Computed values

When Ga5BN6 (R3) is calculated with r2SCAN, the density is 5.930 g/cm³, the mean distance to the nearest neighbour is 1.790 Å, the lattice constant a is 5.343 Å, the lattice constant c is 15.07 Å and the mean distance from the B site to its 4 nearest neighbours is 1.646 Å.

When orthorhombic W2NbC3 (Immm) is calculated with PBE, the density is 12.80 g/cm³, the mean distance to the nearest neighbour is 2.192 Å, the lattice constant a is 3.115 Å, the lattice constant b is 4.419 Å, the lattice constant c is 9.359 Å and the mean distance from the W site to its 6 nearest neighbours is 2.198 Å.

When trigonal Hg5Zn3S7Se (P3m1) is calculated with PBE, the density is 6.292 g/cm³, the mean distance to the nearest neighbour is 2.487 Å, the lattice constant a is 4.098 Å, the lattice constant c is 27.27 Å and the mean distance from the Hg site to its 4 nearest neighbours is 2.582 Å.

When wurtzite GaAs (P63mc) is calculated with PBE, the density is 5.054 g/cm³, the mean distance to the nearest neighbour is 2.487 Å, the lattice constant a is 4.053 Å, the lattice constant c is 6.681 Å and the mean distance from the As site to its 4 nearest neighbours is 2.490 Å. In the lab, it shows a = 3.989, c = 6.564 Å (powder). In the lab, GaAs (zincblende, F-43m) shows a density of 5.317 g/cm³ (300 K).

We ran PBEsol on L12 PdAu3 (Pm-3m) and found that its density is 17.72 g/cm³, its mean distance to the nearest neighbour is 2.848 Å, its lattice constant a is 4.028 Å and its mean distance from the Au site to its 12 nearest neighbours is 2.848 Å.

We ran PBEsol on cubic V2FeSi (Fm-3m) (remark: not the ground state) and found that its density is 6.339 g/cm³, its mean distance to the nearest neighbour is 2.510 Å, its lattice constant a is 5.796 Å and its mean distance from the Fe site to its 8 nearest neighbours is 2.510 Å.

When wurtzite SiGe is calculated with PBE, the density is 3.812 g/cm³, the mean distance to the nearest neighbour is 2.420 Å, the lattice constant a is 3.944 Å, the lattice constant c is 6.513 Å and the shortest distance from Si to another atom is 2.420 Å.

When hexagonal Zr3Co3Ge2Si (P-62m) is calculated with PBEsol, the density is 7.789 g/cm³, the mean distance to the nearest neighbour is 2.513 Å, the lattice constant a is 6.354 Å, the lattice constant c is 3.803 Å and the mean distance from the Zr site to its 15 nearest neighbours is 2.963 Å.

When tetragonal Sc2Se2Te (I-4m2) is calculated with PBEsol, the density is 4.468 g/cm³, the mean distance to the nearest neighbour is 2.637 Å, the lattice constant a is 4.081 Å, the lattice constant c is 16.75 Å and the mean distance from the Sc site to its first shell of neighbours is 2.706 Å.

When tetragonal Cd2HfSnO6 (P4/mmm) is calculated with PBE, the density is 7.569 g/cm³, the mean distance to the nearest neighbour is 2.194 Å, the lattice constant a is 4.091 Å, the lattice constant c is 8.103 Å and the mean distance from the Cd site to its 12 nearest neighbours is 2.883 Å.

We ran PBE+D3(BJ) on trigonal ZrPtSe4 (P-3m1) and found that its density is 7.497 g/cm³, its mean distance to the nearest neighbour is 2.602 Å, its lattice constant a is 3.729 Å, its lattice constant c is 11.07 Å and its mean distance from the Zr site to its 6 nearest neighbours is 2.689 Å.

When rhombohedral CdHgSeTe (R3m) is calculated with r2SCAN, the density is 6.690 g/cm³, the mean distance to the nearest neighbour is 2.721 Å, the lattice constant a is 4.504 Å, the lattice constant c is 22.02 Å and the mean distance from the Hg site to its 4 nearest neighbours is 2.774 Å.